GFN1-xTB (tight binding) run on GaAl2P2As [I-4m2, no. 119] finished: shear modulus (Hill average) = 34.76 GPa, Young's modulus (Hill average) = 89.16 GPa, elastic constant C11 = 122.2 GPa, elastic constant C12 = 30.03 GPa, elastic constant C13 = 52.91 GPa, elastic constant C33 = 98.95 GPa
PET-OMAD-S (machine-learned potential) run on NaCl-type silver chloride, under 4 GPa pressure finished: shear modulus (Hill average) = 7.67 GPa, Young's modulus (Hill average) = 22.26 GPa, elastic constant C11 = 113.6 GPa, elastic constant C12 = 55.96 GPa, elastic constant C44 = 1.74 GPa, Poisson's ratio (Hill average) = 0.451 [experiment: AgCl (Fm-3m) at ambient pressure: shear modulus = 7.1 GPa, Young's modulus = 20 GPa, C44 = 6.25 GPa (single crystal, 293 K, ultrasonic); AgCl (NaCl type, Fm-3m) at ambient pressure: C11 = 59.85 GPa (single crystal, 300 K, adiabatic), C12 = 36.11 GPa (single crystal, 300 K); AgCl (cerargyrite, Fm-3m) at ambient pressure: Poisson's ratio = 0.41]
PBEsol run on BaAlGeH [P3m1, no. 156] finished: shear modulus (Hill average) = 39.97 GPa, Young's modulus (Hill average) = 95.08 GPa, elastic constant C11 = 129.5 GPa, elastic constant C12 = 29.88 GPa, elastic constant C13 = 26.14 GPa
PET-OMAD-S (machine-learned potential) run on ruarsite (RuAsS) finished: shear modulus (Hill average) = 100.8 GPa, Young's modulus (Hill average) = 249.0 GPa, Poisson's ratio (Hill average) = 0.234, longitudinal speed of sound in a polycrystal = 6.344 km/s, transverse speed of sound in a polycrystal = 3.736 km/s, elastic Debye temperature = 489.8 K
PET-OMAD-S (machine-learned potential) run on ZrSnS4 [I-4, no. 82] finished: shear modulus (Hill average) = 6.20 GPa, Young's modulus (Hill average) = 15.69 GPa, elastic constant C11 = 17.77 GPa, elastic constant C12 = 2.94 GPa, elastic constant C13 = 11.52 GPa, elastic constant C33 = 21.24 GPa
PBE run on rock-salt sodium fluoride finished: shear modulus (Hill average) = 30.13 GPa, Young's modulus (Hill average) = 74.17 GPa, elastic constant C11 = 93.57 GPa, elastic constant C12 = 22.09 GPa, elastic constant C44 = 26.88 GPa [experiment: shear modulus = 31 GPa (polycrystal, 298 K), Young's modulus = 77 GPa (cubic, polycrystal, 293 K), C11 = 97 GPa, C12 = 24.3 GPa (villiaumite, single crystal, 298 K), C44 = 28.22 GPa]
PET-OMAD-S (machine-learned potential) run on AlIn3Sb4 [P-43m, no. 215] finished: shear modulus (Hill average) = 21.80 GPa, Young's modulus (Hill average) = 55.74 GPa, highest zone-centre vibration of the computed cell = 285.3 cm⁻¹, energy of mixing from AlSb and InSb in the F-43m structure = 6.229 meV/atom, Poisson's ratio (Hill average) = 0.278, Vickers hardness (empirical estimate) = 3.292 GPa
PET-OMAD-S (machine-learned potential) run on MgZn3Se4 [Cm] finished: shear modulus (Hill average) = 22.11 GPa, Young's modulus (Hill average) = 58.69 GPa, highest zone-centre vibration of the computed cell = 307.1 cm⁻¹, energy of mixing from ZnSe and MgSe in the P63mc structure = 13.09 meV/atom, Poisson's ratio (Hill average) = 0.327, longitudinal speed of sound in a polycrystal = 4.245 km/s
PET-OMAD-S (machine-learned potential) run on hexagonal close-packed ruthenium, under 3 GPa pressure finished: shear modulus (Hill average) = 197.8 GPa, Young's modulus (Hill average) = 496.6 GPa, elastic constant C11 = 602.1 GPa, elastic constant C12 = 183.0 GPa, elastic constant C13 = 204.6 GPa, elastic constant C33 = 659.2 GPa [experiment: Ru (P63/mmc) at ambient pressure: shear modulus = 191.1 GPa (single crystal, Hill average of measured single-crystal constants); Ru (hcp, P63/mmc) at ambient pressure: Young's modulus = 414 GPa (293 K, static), C12 = 187.8 GPa; Ru (hexagonal, P63/mmc) at ambient pressure: C11 = 576.3 GPa (single crystal, 293 K, ultrasonic), C13 = 167.4 GPa (single crystal, 293 K, ultrasonic), C33 = 624 GPa (single crystal, 298 K)]
PET-OMAD-S (machine-learned potential) run on beta-nickel monoaluminide finished: shear modulus (Hill average) = 61.54 GPa, Young's modulus (Hill average) = 163.1 GPa, elastic constant C11 = 187.7 GPa, elastic constant C12 = 139.6 GPa, elastic constant C44 = 113.2 GPa, highest zone-centre vibration of the computed cell = 349.7 cm⁻¹ [experiment: shear modulus = 76 GPa, Young's modulus = 190 GPa, C11 = 211.5 GPa (single crystal), C12 = 143 GPa (B2, single crystal, 298 K), C44 = 113 GPa (β2 (CsCl type), single crystal, 298 K)]
PBE run on rock-salt strontium sulfide finished: shear modulus (Hill average) = 32.40 GPa, Young's modulus (Hill average) = 79.56 GPa, elastic constant C11 = 108.0 GPa, elastic constant C12 = 19.05 GPa, elastic constant C44 = 26.15 GPa
PBEsol run on potassium sulphide [Fm-3m, no. 225] finished: shear modulus (Hill average) = 10.01 GPa, Young's modulus (Hill average) = 25.75 GPa, elastic constant C11 = 36.03 GPa, elastic constant C12 = 12.09 GPa, elastic constant C44 = 8.88 GPa, highest zone-centre vibration of the computed cell = 186.4 cm⁻¹
PET-OMAD-S (machine-learned potential) run on boron arsenate [I-4, no. 82], lattice parameters set to BPO4 values finished: shear modulus (Hill average) = 44.47 GPa, Young's modulus (Hill average) = 110.8 GPa, elastic constant C11 = 135.3 GPa, elastic constant C12 = 7.07 GPa, elastic constant C13 = 65.93 GPa, elastic constant C33 = 120.8 GPa
PBEsol run on wurtzite magnesium telluride [P63mc, no. 186] finished: shear modulus (Hill average) = 11.13 GPa, Young's modulus (Hill average) = 30.31 GPa, elastic constant C11 = 52.57 GPa, elastic constant C12 = 31.04 GPa, elastic constant C13 = 26.26 GPa
PBEsol run on SiC [P-6m2] finished: shear modulus (Hill average) = 157.9 GPa, Young's modulus (Hill average) = 374.9 GPa, elastic constant C11 = 475.4 GPa, elastic constant C12 = 90.66 GPa, elastic constant C13 = 33.98 GPa [experiment: SiC (alpha, P63mc): shear modulus = 192 GPa (293 K); SiC (hexagonal, P63mc): Young's modulus = 400 GPa (single crystal, whisker)]
PET-OMAD-S (machine-learned potential) run on A15 W3Si finished: shear modulus (Hill average) = 128.7 GPa, Young's modulus (Hill average) = 333.1 GPa, elastic constant C11 = 517.5 GPa, elastic constant C12 = 146.7 GPa, elastic constant C44 = 100.4 GPa, Poisson's ratio (Hill average) = 0.295
PBEsol run on GaBP2 [P-4m2] finished: shear modulus (Hill average) = 83.96 GPa, Young's modulus (Hill average) = 203.2 GPa, elastic constant C11 = 233.7 GPa, elastic constant C12 = 34.87 GPa, elastic constant C13 = 72.35 GPa
PBEsol run on Mg3ZnO4 [I4/mmm, no. 139], +1.2% equibiaxial strain in (001) finished: shear modulus (Hill average) = 104.1 GPa, Young's modulus (Hill average) = 255.2 GPa, elastic constant C11 = 245.4 GPa, elastic constant C12 = 94.25 GPa, elastic constant C13 = 107.5 GPa
PET-OMAD-S (machine-learned potential) run on KF [Fm-3m], at 10 GPa finished: shear modulus (Hill average) = 23.65 GPa, Young's modulus (Hill average) = 64.30 GPa, elastic constant C11 = 173.0 GPa, elastic constant C12 = 28.03 GPa, elastic constant C44 = 8.52 GPa, Poisson's ratio (Hill average) = 0.360 [experiment: KF (Fm-3m) at ambient pressure: Young's modulus = 41 GPa, C11 = 64.9 GPa (single crystal, 300 K), C12 = 15.2 GPa (single crystal, 300 K), C44 = 12.32 GPa (single crystal, 300 K), Poisson's ratio = 0.274 (298 K); KF (rock salt, Fm-3m) at ambient pressure: shear modulus = 16.41 GPa (300 K, Hill average of single-crystal constants, ultrasonic pulse)]
PBEsol run on vacancy-ordered double perovskite Cs2SnCl6 [Fm-3m] finished: shear modulus (Hill average) = 6.12 GPa, Young's modulus (Hill average) = 15.49 GPa, elastic constant C11 = 17.25 GPa, elastic constant C12 = 7.95 GPa, elastic constant C44 = 7.35 GPa
MACE-MPA-0 (machine-learned potential) run on Ru2IrNi [P3m1, no. 156] finished: shear modulus (Hill average) = 148.0 GPa, Young's modulus (Hill average) = 379.2 GPa, elastic constant C11 = 560.7 GPa, elastic constant C12 = 208.9 GPa, elastic constant C13 = 167.2 GPa, elastic constant C33 = 425.6 GPa
PET-OMAD-S (machine-learned potential) run on SrZnSbF [P4/nmm, no. 129] finished: shear modulus (Hill average) = 18.80 GPa, Young's modulus (Hill average) = 49.90 GPa, elastic constant C11 = 97.52 GPa, elastic constant C12 = 27.57 GPa, elastic constant C13 = 38.96 GPa, elastic constant C33 = 48.56 GPa
PBEsol run on zinc-blende gallium antimonide [F-43m, no. 216] finished: shear modulus (Hill average) = 31.01 GPa, Young's modulus (Hill average) = 77.47 GPa, elastic constant C11 = 80.71 GPa, elastic constant C12 = 36.84 GPa, elastic constant C44 = 39.10 GPa, Poisson's ratio (Hill average) = 0.249 [experiment: shear modulus = 34 GPa (polycrystal, 298 K), Young's modulus = 76 GPa (sphalerite), C11 = 88.39 GPa (single crystal, 298 K), C12 = 40.33 GPa (cubic, single crystal, 298 K), C44 = 43 GPa, Poisson's ratio = 0.3 (sphalerite)]
LDA run on cubic aluminum arsenide finished: shear modulus (Hill average) = 40.76 GPa, Young's modulus (Hill average) = 103.6 GPa, elastic constant C11 = 111.9 GPa, elastic constant C12 = 57.09 GPa, elastic constant C44 = 53.22 GPa [experiment: shear modulus = 44 GPa, Young's modulus = 116 GPa, C11 = 119.3 GPa (zinc blende, 300 K), C12 = 57 GPa (zincblende, 298 K), C44 = 57.2 GPa (zinc blende, 300 K)]
PET-OMAD-S (machine-learned potential) run on AlInSb2 [P-4m2, no. 115] finished: shear modulus (Hill average) = 24.00 GPa, Young's modulus (Hill average) = 61.39 GPa, highest zone-centre vibration of the computed cell = 303.0 cm⁻¹, energy of mixing from AlSb and InSb in the F-43m structure = 8.385 meV/atom, Poisson's ratio (Hill average) = 0.279, longitudinal speed of sound in a polycrystal = 3.940 km/s
PBEsol run on CdPdF6 [R-3, no. 148] finished: shear modulus (Hill average) = 16.50 GPa, Young's modulus (Hill average) = 41.66 GPa, elastic constant C11 = 44.59 GPa, elastic constant C12 = 9.61 GPa, elastic constant C13 = 28.04 GPa
PET-OMAD-S (machine-learned potential) run on thallium bismuth sulfide [R-3m, no. 166] finished: shear modulus (Hill average) = 21.74 GPa, Young's modulus (Hill average) = 55.82 GPa, elastic constant C11 = 77.81 GPa, elastic constant C12 = 23.84 GPa, elastic constant C13 = 31.87 GPa, elastic constant C33 = 57.87 GPa
PBEsol run on ZB gallium arsenide, under 6 GPa pressure finished: shear modulus (Hill average) = 45.20 GPa, Young's modulus (Hill average) = 117.3 GPa, elastic constant C11 = 136.9 GPa, elastic constant C12 = 76.79 GPa, elastic constant C44 = 59.45 GPa [experiment: GaAs (F-43m) at ambient pressure: shear modulus = 46.6 GPa, Young's modulus = 119 GPa (single crystal), C11 = 118.1 GPa; GaAs (cubic, F-43m) at ambient pressure: C12 = 53.8 GPa (single crystal); GaAs (zinc blende, F-43m) at ambient pressure: C44 = 59.4 GPa]
PBEsol run on ilmenite-type sodium niobate finished: shear modulus (Hill average) = 40.51 GPa, Young's modulus (Hill average) = 104.6 GPa, elastic constant C11 = 205.5 GPa, elastic constant C12 = 101.5 GPa, elastic constant C13 = 31.41 GPa, elastic constant C33 = 95.80 GPa
PET-OMAD-S (machine-learned potential) run on NbSiC2 [R3m, no. 160] finished: shear modulus (Hill average) = 76.48 GPa, Young's modulus (Hill average) = 203.1 GPa, elastic constant C11 = 332.0 GPa, elastic constant C12 = 104.7 GPa, elastic constant C13 = 132.1 GPa, elastic constant C33 = 370.9 GPa
MACE-MPA-0 (machine-learned potential) run on GaB2N2P [P3m1, no. 156] finished: shear modulus (Hill average) = 78.61 GPa, Young's modulus (Hill average) = 206.3 GPa, elastic constant C11 = 272.8 GPa, elastic constant C12 = 170.9 GPa, elastic constant C13 = 99.75 GPa, elastic constant C33 = 360.6 GPa
PBEsol run on rutile ZnF2 [P42/mnm] finished: shear modulus (Hill average) = 35.33 GPa, Young's modulus (Hill average) = 95.95 GPa, elastic constant C11 = 126.7 GPa, elastic constant C12 = 99.63 GPa, elastic constant C13 = 95.19 GPa [experiment: shear modulus = 39.37 GPa (rutile, 296 K, Hill average from single-crystal elastic constants, ultrasonic pulse), C11 = 125.5 GPa, C12 = 91.8 GPa, C13 = 83 GPa]